DFT results

## CaTiO₃ [R-3c]
r2SCAN results
atomic volume: 11.2 Å^3/atom
expt.: CaTiO3 (Pnma): volume = 11.18 Å³/atom (298 K, diffraction)